DFT results

ZnCa3 [#62]
functional: r²SCAN+rVV10
volume: 34 A^3/atom

Bi3Au3Ba [#176]
functional: PET-MAD-S 1.6 (machine-learned potential)
volume: 29 A^3/atom

TaTiMn4Al2 [P4/mmm]
functional: SevenNet-0 (machine-learned potential)
volume: 13 A^3/atom

Ga2Ru4ScHf5 [#139]
functional: PET-OMAD-S (machine-learned potential)
volume: 17 A^3/atom

ordered CuAlS1.5Te0.5 [#5]
functional: PET-MAD-S 1.6 (machine-learned potential)
volume: 20 A^3/atom

rhombohedral double perovskite BiBa2SbO6
functional: SevenNet-0 (machine-learned potential)
volume: 16 A^3/atom
experiment: volume = 15.66 Å³/atom (diffraction)

Ag3Nb4 [#191]
functional: PBEsol
volume: 17 A^3/atom

GaPdRu2Sc4 [#166]
functional: r²SCAN
volume: 17 A^3/atom

AlPtCaSr [#160]
functional: r²SCAN
volume: 32 A^3/atom

Ba2SO5 [#5]
functional: r²SCAN
volume: 18 A^3/atom

Ti3In3Al2 [P-62m]
functional: r²SCAN+rVV10
volume: 18 A^3/atom

Ag2TlInS4 [I-4]
functional: HSE06
volume: 25 A^3/atom

ZnCo2Ti3 [#123]
functional: PBEsol
volume: 13 A^3/atom

ordered Hf0.5Zr0.5Nb2Al4 [#123]
functional: SevenNet-0 (machine-learned potential)
volume: 18 A^3/atom

AlB2P2As [I-4m2]
functional: PBEsol
volume: 15 A^3/atom

NbCoGe [P63mc]
functional: r²SCAN
volume: 14 A^3/atom

α-Fe2O3
functional: PET-OMat-S (machine-learned potential)
volume: 11 A^3/atom
experiment: volume = 10.09 Å³/atom (diffraction)

Pt3V [#221]
functional: r²SCAN
volume: 15 A^3/atom
experiment: volume = 14.49 Å³/atom (diffraction)

Pt3NiSi4Ge4 [#123]
functional: PBEsol
volume: 16 A^3/atom

PdTa [#123]
functional: r²SCAN+SOC
volume: 16 A^3/atom

Nb2Ta2HfC5 [#12]
functional: r²SCAN
volume: 11 A^3/atom

CrCa3N3 [#63]
functional: r²SCAN
volume: 15 A^3/atom
experiment: volume = 15.72 Å³/atom (diffraction)

ordered Cs0.5Rb0.5BrF [#63]
functional: PBEsol
volume: 28 A^3/atom

BiFeBa2O6 [#225]
functional: MACE-MPA-0 (machine-learned potential)
remark: not the ground state
volume: 15 A^3/atom